Simulation summary

La3Ni4O12 (R-3c) was studied in DFT (r2SCAN), where its cell volume per atom equals 11 Å^3/atom.

Within r²SCAN+rVV10, Cs₃K(TeO₃)₂ (P3̄m1) is found to have a cell volume per atom of 24 Å^3/atom.

AlB₃C₃N₂ (Aem2) was studied in DFT (r2SCAN), where its cell volume per atom equals 14 Å^3/atom.

Sc₇IrMo₈O₃₂ (C2/m) was studied in r²SCAN+U, where its cell volume per atom equals 12 Å^3/atom.

Within hybrid DFT (HSE06), CdZnAs₄ (P2₁/c) is found to have a cell volume per atom of 26 Å^3/atom.

Within DFT (r2SCAN), ZrTi5O12 (Cm) is found to have a cell volume per atom of 12 Å^3/atom.

Within r²SCAN+rVV10, K2Zn3Bi3 (P63/mcm) is found to have a cell volume per atom of 37 Å^3/atom.

Sc₆ReN₈ (Fm3̄m) was studied in DFT (r2SCAN), where its cell volume per atom equals 12 Å^3/atom.

Within r²SCAN+rVV10, WTe₃O₁₂ (P2₁) (NM calculation) is found to have a cell volume per atom of 12 Å^3/atom.

Within DFT (r2SCAN), Y₈CuSc₇O₁₆(O₂)₈ (Cm) is found to have a cell volume per atom of 12 Å^3/atom.

SrZnO₂ (strontium zinc oxide) (Pnma) was studied in DFT (r2SCAN), where its cell volume per atom equals 14 Å^3/atom. Experimentally, it has a volume of 13.90 Å³/atom (diffraction).

Sr₂CaSbBO₃ (P6₃/m) was studied in DFT (r2SCAN), where its cell volume per atom equals 20 Å^3/atom.

Within hybrid DFT (HSE06), BiAlO₃ (Pcca) is found to have a cell volume per atom of 13 Å^3/atom.

La₂TiO₅ (P2₁/c) was studied in hybrid DFT (HSE06), where its cell volume per atom equals 16 Å^3/atom. Experiment gives La2TiO5 (Pnma) a volume of 15.46 Å³/atom (293 K, diffraction).

Within DFT (r2SCAN), KHf2S4 (Pmmn) is found to have a cell volume per atom of 25 Å^3/atom.

Mg3ZnO4 (Pm-3m) was studied in DFT (r2SCAN), where its cell volume per atom equals 9 Å^3/atom.

Ba₄TcO₆ (I4/mmm) was studied in DFT (r2SCAN), where its cell volume per atom equals 18 Å^3/atom.

InZr3Te6 (P-31m) was studied in r²SCAN+rVV10, where its cell volume per atom equals 34 Å^3/atom.

HfTiCN (R3m) was studied in DFT (r2SCAN), where its cell volume per atom equals 11 Å^3/atom.

Within PBE0, Ba₂Ca(BO₃)₂ (C2/m) is found to have a cell volume per atom of 14 Å^3/atom. When it is measured, the volume is 13.76 Å³/atom (diffraction).

Within r²SCAN+rVV10, kesterite AgCuZnSnSe₄ is found to have a cell volume per atom of 24 Å^3/atom.

RbBa₂PBr₂ (P6₃/mmc) was studied in DFT (r2SCAN), where its cell volume per atom equals 39 Å^3/atom.

Within DFT (r2SCAN), Ti35VBeGe35 (P1) is found to have a cell volume per atom of 16 Å^3/atom.

Ta₂MnCo₃ (R3̄m) was studied in DFT (r2SCAN), where its cell volume per atom equals 13 Å^3/atom.

Within r²SCAN+rVV10, Th₃ON₂Te₂ (P4̄m2) is found to have a cell volume per atom of 22 Å^3/atom.

HfTi2Sn3B2O9N2 (P312) was studied in DFT (r2SCAN), where its cell volume per atom equals 16 Å^3/atom.

RbGaPo₂ (C2/c) was studied in hybrid DFT (HSE06), where its cell volume per atom equals 41 Å^3/atom.

CoNi₂H (P3̄m1) was studied in DFT (r2SCAN), where its cell volume per atom equals 8 Å^3/atom.

Th3P4-type titanium(IV) nitride (I4̄3d) was studied in hybrid DFT (HSE06), where its cell volume per atom equals 9 Å^3/atom.

Cu₁₆B₁₅AsSe₁₆S₁₆ (P1) was studied in r²SCANh, where its cell volume per atom equals 16 Å^3/atom.

RhPdAuIn2 (Cmmm) was studied in DFT (r2SCAN), where its cell volume per atom equals 17 Å^3/atom.

full-Heusler Ru₂TiGe was studied in hybrid DFT (HSE06), where its cell volume per atom equals 14 Å^3/atom.